Computed values

hexagonal Ba$_2$CuS$_3$ in P$\bar{6}$, at 3 gigapascals by PBEsol => net magnetization 0.00 μB per atom
monoclinic ordered Sn$_{1.5}$Ge$_{0.5}$SiN$_4$ in Pm, at 6 gigapascals by r2SCAN => m$_e$* 0.28 m0
trigonal Gd$_2$Rh$_{12}$Sb$_7$ in P$\bar{3}$ by PBE+U => max. atomic spin moment m$_s$ 6.910 Bohr magnetons
h-boron nitride, -1% equibiaxial strain in (0001) by GW (G0W0@PBE) => computed band gap E$_g$ 5.19 eV [experiment: unstrained BN (h-BN, P63/mmc): band gap = 6.1 eV]
orthorhombic CsYHgSe$_3$ in Cmcm by r2SCAN => m$_e$* 0.27 m0
BaSr3F8 in Pm-3m by LDA => directionally averaged hole effective mass (harmonic mean) 2.864 m0
orthorhombic TiTaC$_2$ in Pmmn, +2.4% strain applied along the [100] axis by MACE-MPA-0 (machine-learned potential) (remark: without LO-TO splitting) => top zone-centre optical mode 662 cm⁻¹
Fe2CoPt5Ni2 in P4mm, +1% biaxial strain in the (100) plane by LDA => computed band gap E$_g$ 0.00 eV
Zn3Ge2 in P4/mbm, at 8 GPa by PBE => DOS near E$_F$ (about ±0.2 eV) 0.357 states/eV per atom
orthorhombic ordered Zr$_{0.5}$Ti$_{0.5}$Si in Pmmn, in the ZrTiGe$_2$ lattice by PBEsol => DOS near E$_F$ (about ±0.2 eV) 0.449 states/eV per atom
hexagonal GaSc$_5$N$_6$ in P$\bar{6}$m2 by PBE => directionally averaged hole effective mass (harmonic mean) 0.319 m0
cubic ordered BaZr$_{0.5}$Ti$_{0.5}$O$_3$ in Fm$\bar{3}$m by HSE06 => computed band gap E$_g$ 3.76 eV [experiment: BaZr0.5Ti0.5O3 (alloy, Pm-3m): band gap = 3.3 eV (diffuse reflectance)]